First-principles data

crystal	symmetry	experimental value	theory	remark	result
cotunnite HfO<sub>2</sub>	-	HfO2 (P21/c): highest zone-centre phonon 773 cm⁻¹ (Raman scattering)	r²SCAN	without LO-TO splitting	maximum zone-center phonon frequency (no LO-TO splitting) 706 cm-1
KAg2P	Fddd	-	r²SCAN	-	ion-clamped dielectric constant 8.53
orthorhombic sodium palladium antimonide NaPdSb	#63	-	r²SCAN	-	mean atomic volume 22.5 A^3/atom
hexagonal radium thorium nitride RaThN<sub>2</sub>	#194	-	the Wannier-Mott model (on r2SCAN's masses and permittivity)	-	a<sub>exc</sub> (Wannier-Mott) 15.8 Å; Wannier–Mott exciton Rydberg energy Ry* 0.056 eV
tetragonal lithium vanadium rhenium oxide LiV<sub>2</sub>ReO<sub>9</sub>	#85	-	HSE06	-	calculated E<sub>g</sub>^dir 2.40 eV; crystallographic density D<sub>x</sub> 3.29 g/cm3
TaIr2Zn	Fm-3m	-	PBE	-	mean atomic volume 15.3 A^3/atom
orthorhombic potassium lanthanum selenide KLaSe<sub>3</sub>	#59	-	HSE06	-	calculated energy band gap 2.03 eV
tetragonal YCdPb intermetallic	#139	-	PBEsol	-	mean atomic volume 25.4 A^3/atom
LiICl4	P-1	-	r2SCAN+rVV10	-	mean atomic volume 24.6 A^3/atom
tetragonal lead molybdenum oxide PbMoO<sub>4</sub>	#141	PbMoO4 (I41/a): volume 14.88 Å³/atom (diffraction)	r²SCAN	-	mean atomic volume 17.1 A^3/atom
cubic ZnS	-	electron mass 0.2 m_e (infrared cyclotron resonance in pulsed fields)	r²SCAN	-	m<sub>e</sub>* 0.20 m0
tetragonal Ga2 Mg3 N8 Si3	#81	-	r2SCAN+rVV10	-	mean atomic volume 10.7 A^3/atom
orthorhombic mercury tantalum sulfide Hg<sub>2</sub>Ta<sub>3</sub>S<sub>6</sub>	#38	-	r2SCAN+rVV10	-	heat of formation -0.97 eV/atom
trigonal H2 Mg2 Te1	#164	-	a calculation of effective masses (r2SCAN on HSE06's structure, without spin-orbit coupling)	-	m<sub>h</sub>* along the lightest direction 0.50 m0; largest principal effective mass of holes 1.01 m0; vertical energy spacing from the valence band edge to the next band below 0.66 eV; minimum energy separation to the next conduction band for states near the CBM 1.53 eV; minimum splitting between the top two valence bands near the VBM 0.55 eV
Heusler ScPd<sub>2</sub>Al	#225	-	r²SCAN	-	heat of formation -0.96 eV/atom
NbCuB4	P6/mmm	-	r²SCAN	-	crystallographic density D<sub>x</sub> 6.10 g/cm3; cohesive energy 6.01 eV/atom; density of states at the Fermi level 0.29 per eV per atom